Simulation summary

DFT-PBE gives NiCoSb6 in C2/m a formation energy per atom of -0.16 eV per atom.

PBE+D3(BJ) predicts that GaAlIn4Se3S3 in Cm (-1% biaxial strain in the (001) plane) (remark: doubtful) has an electron effective mass m* of 0.26 m0.

DFT-PBEsol gives rock-salt lanthanum phosphide in Fm-3m an atomic volume of 26.9 Å³/atom. As measured, it has a volume of 27.34 Å³/atom (diffraction).

MEAM (force field) predicts that MnFeNi2 in P4/mmm has a compression modulus of 169 GPa.

DFT-PBEsol predicts that NiTi3Si4 in Pm (-1% biaxial strain in the (001) plane) has an atomic volume of 13.7 Å³/atom.

DFT-PBE gives C15 Ni2La (-4.5% biaxial strain in the (001) plane, other dimensions held) (remark: without LO-TO splitting) a top zone-centre optical mode of 273 cm⁻¹.

DFT (r2SCAN) predicts that Sc2LaS4Cl in P4/mmm has a calculated minimum direct band gap of 0.985 eV.

revPBE gives TiLaO2S in P4/mmm a calculated bandgap energy of 0.00 eV.

PET-OMat-S (machine-learned potential) predicts that Mg4EuSrSb4 in P2/m has a Voigt–Reuss–Hill shear modulus of 25.46 GPa, a Hill Young's modulus E_H of 62.16 GPa, a Poisson's ratio (Hill) of 0.221, an aggregate compressional wave velocity V_P of 3.967 km/s, a shear sound speed (polycrystalline) of 2.375 km/s and an elastic Debye temperature θ_D of 251.0 K.

WC gives rock-salt lead selenide (-1% uniaxial strain along [111]) a strain-induced change in total energy of 0.416 meV/atom and a stress along the uniaxial loading direction (positive for tension) of -0.396 GPa.

DFT-PBEsol gives VNbCN in P4/mmm (-1.2% biaxial strain in the (001) plane) an atomic volume of 9.6 Å³/atom.

DFT-PBEsol predicts that ZnCr4GeC2 in P-6m2 has an a of 2.854 angstrom, a unit-cell edge length c of 12.21 angstrom, a D_calc of 7.132 g/cm3 and a mean nearest-neighbour distance of 2.107 angstrom.